Simulation summary

calcium carbodiimide (space group R-3m), (0001)-plane biaxial strain: -0.8% / DFT-PBE / volume 14.7 Å³/atom [measured: unstrained CaCN2 (R-3m): volume = 14.54 Å³/atom (diffraction)]
AgAl2Cu (space group R3m) / EAM (force field) (remark: doubtful: it relaxed to a cell whose proportions differ from the given one's by over 8%) / volume 15.7 Å³/atom
AlGeTi3 (space group Pm-3m) / DFT-PBEsol / volume 19.8 Å³/atom
hcp Cd (space group P63/mmc), at 2 GPa / DFT (LDA) / volume 19.8 Å³/atom [measured: Cd (P63/mmc) at ambient pressure: volume = 21.59 Å³/atom (diffraction)]
cubic rhenium(VI) oxide (space group Pm-3m), external pressure of 10 GPa / DFT-PBEsol / volume 12.9 Å³/atom [measured: ReO3 (Pm-3m) at ambient pressure: volume = 13.02 Å³/atom (diffraction)]
rutile-type ruthenia, external pressure of 1.5 GPa / DFT-PBE / volume 10.6 Å³/atom [measured: RuO2 (P42/mnm) at ambient pressure: volume = 10.46 Å³/atom (diffraction)]
ZrIr3 (space group P63/mmc) / DFT (r2SCAN) / volume 15.6 Å³/atom [measured: ZrIr3 (Pm-3m): volume = 15.29 Å³/atom (diffraction)]
Na2Zn (space group I4/mcm) / DFT (r2SCAN) / volume 26.1 Å³/atom
ferroelectric sodium nitrite, (010)-plane biaxial strain: +0.5% / DFT-PBEsol / volume 13.4 Å³/atom [measured: unstrained NaNO2 (Imm2): volume = 13.00 Å³/atom (30 K, diffraction)]
titanium(III) nitride, uniaxially strained by +0.8% along [111] / DFT (r2SCAN) / volume 9.5 Å³/atom [measured: unstrained TiN (Fm-3m): volume = 9.51 Å³/atom (diffraction)]
rock-salt ZrN (space group Fm-3m) / DFT-PBE / volume 12.1 Å³/atom [measured: volume = 11.99 Å³/atom (diffraction)]
MgSiSr (space group P-6m2) / DFT (r2SCAN) / volume 28.0 Å³/atom
rhombohedral germanium(II) telluride, (0001)-plane biaxial strain: -3% / DFT-PBE / volume 27.4 Å³/atom [measured: unstrained GeTe (Fm-3m): volume = 27.16 Å³/atom (diffraction)]
zinc-blende AlAs (space group F-43m), -3% uniaxial strain along [110] / DFT (LDA) / volume 22.0 Å³/atom [measured: unstrained AlAs (F-43m): volume = 22.67 Å³/atom (diffraction)]
rock-salt TaC (space group Fm-3m), at 2.5 GPa / PET-OMAD-S (machine-learned potential) / volume 10.9 Å³/atom [measured: TaC (Fm-3m) at ambient pressure: volume = 11.04 Å³/atom (diffraction)]
trimagnesium diantimonide (space group P-3m1), uniaxially strained by -1.5% along [11-20] / DFT-PBEsol / volume 25.7 Å³/atom [measured: unstrained Mg3Sb2 (P-3m1): volume = 26.18 Å³/atom (diffraction)]